Pd2GeSi (P4mm), (110) surface, 9.6 Å film; r2SCAN+rVV10; mean density of states in a window of roughly ±0.2 eV centred on E_F 0.227 states/eV per atom
CaMgYZn (#99), (1 1 0)-oriented surface, t_film = 10.1 Å; r²SCAN; electron work function 3.16 eV
Cu2HgSiS2Se2 (#42); DD-r2SCANH; calculated largest energy gap near the Fermi level 1.198 eV; calculated E_gap (HOMO-LUMO) 1.198 eV
ScHf2Zn9 (#12), (1 0 0)-oriented surface, t_film = 8.4 Å; r2SCAN+SOC; electron work function 4.11 eV
Y2CuAl3 (#8); r²SCAN; formation energy -0.51 eV atom⁻¹
ScCo (Pm-3m), W substituting for Sc, 1 in 16; r²SCAN; cell length a 3.129 angstrom; ⟨d_NN⟩ (dopant site, 8-fold coordination) 2.572 angstrom; ΔV_atom/V_atom -0.266 %
In5GaAs2Sb4 (#5), (1 0 0)-oriented surface, t_film = 13.4 Å; r²SCAN; CBM depth below vacuum 4.28 eV
RuIr4 (I4/m); r2SCAN+rVV10; calculated E_gap 0.00 eV
Ti2Ru3Sb2 (#160), (11-20)-oriented surface, t_film = 10.9 Å; HSEsol; calculated E_g^dir 0.400 eV
Mg4Y5Zn (P4/mmm); r²SCAN; cell length a 3.730 angstrom; lattice constant c 19.17 angstrom
trirutile-type MgBi2O6, Mo substituting for Mg, on 1 of 4 sublattice sites; mBEEF; energy of substitution -0.28 eV
CoNi2Cu3Al6 (#65), Cd substituting for Al (8-fold site), doped with 16.7% cadmium; PBEsol; cell length a 6.076 angstrom; lattice parameter b 17.52 angstrom; lattice constant c 2.852 angstrom; ⟨d_NN⟩ (dopant site, 8-fold coordination) 2.716 angstrom; ΔV_atom/V_atom 3.816 %
NaTbSe2 (R-3m), (11-20) surface, 8.2 Å film; HSE06 (remark: doubtful); calculated E_gap 2.82 eV
Y2ZnIn (#225), (1 1 0)-oriented surface, t_film = 7.7 Å; r²SCAN; electron work function 3.74 eV
MgZn2O3 (#164), (10-10)-oriented surface, t_film = 10.4 Å; HSE06; calculated E_gap 1.35 eV; vs expt.: MgZn2O3 (alloy, P63mc): band gap = 3.99 eV (film, optical transmission)
RhPt3 (R-3m); r²SCAN; formation energy 0.00 eV atom⁻¹
NbMoS2Se2 (#156), Sb substituting for Se (next to 3 Nb), on 1 of 8 sublattice sites; r2SCAN+D3(BJ); energy of substitution 1.76 eV
Y3Pt2Ni (#123), (1 0 1)-oriented surface, t_film = 13.0 Å; optB86b-vdW (remark: doubtful: it includes the strain energy of another functional's geometry); γ_surf 1.64 J/m^2
AgBS2 (#4), (0 0 1)-oriented surface, t_film = 14.2 Å; PBEsol; CBM depth below vacuum 4.25 eV
Nb3WCo2 (#123); PBEsol; mean atomic volume 14.8 Å3/atom
CoAlGe (#129), (1 0 0)-oriented surface, t_film = 11.7 Å; r²SCAN; electron work function 4.78 eV
α-OsP4 (P21/c), Ru substituting for Os, 1 in 6; PBEsol; energy of substitution -0.36 eV
W4PtCuAl10 (#139), Fe substituting for Al (next to 8 Al and 4 W), doped with 10% iron; PBEsol; mean density of states in a window of roughly ±0.4 eV centred on E_F 0.581 states/eV per atom; spin polarisation of the electronic states near the Fermi level -5.02 %; net spin magnetic moment per cell 3.382 μ_B; largest atomic spin magnetic moment 2.641 μ_B
Au4In (#12), neutral N interstitial defect, indium-rich, 30 atoms/cell; SevenNet-l3i5 (machine-learned potential); formation enthalpy 2.75 eV
TiCrIr6 (P-6m2), neutral Cr-on-Ir antisite (site 1 of 2), 24-atom cell; r2SCAN+rVV10 (remark: doubtful: the cells may be in different spin or electronic states, so their differences needn't come from the stated change); mean density of states in a window of roughly ±0.4 eV centred on E_F 0.644 states/eV per atom; net spin magnetic moment per cell 4.722 μ_B
Ca6PdBi2, (10-10) film, about 7 Å thick (on the ordered crystal's own axes), with Sr for the outermost Ca; PBEsol; electron work function 2.68 eV
BaO3 (Aea2), P substituting for O (5-fold site), 4.17% P; TASK; net spin magnetic moment per cell 1 μ_B; largest atomic spin magnetic moment 0.246 μ_B
TaNb2W2Mo (#38), (0 1 0)-oriented surface, t_film = 4.5 Å; PBEsol; electron work function 4.60 eV
Bi2Sb4SeTe8 (#12), free-standing 2D crystal, 1 layer thick; HSE06+D3(BJ); CBM effective mass 0.11 m_0
Pt5Al (#123); PET-OMat-S (machine-learned potential); elastic tensor component C44 78.94 GPa; ν_H 0.365; polycrystalline longitudinal sound velocity 4.112 km s⁻¹; polycrystalline shear wave velocity 1.895 km s⁻¹; θ_D from elastic constants 256.4 K
HfTiIr2Ni4Ge4 (I4mm); HSE06; mean density of states in a window of roughly ±0.4 eV centred on E_F 0.539 states/eV per atom
V4Rh (#12), (0 1 0)-oriented surface, t_film = 8.3 Å; PBEsol; electron work function 4.63 eV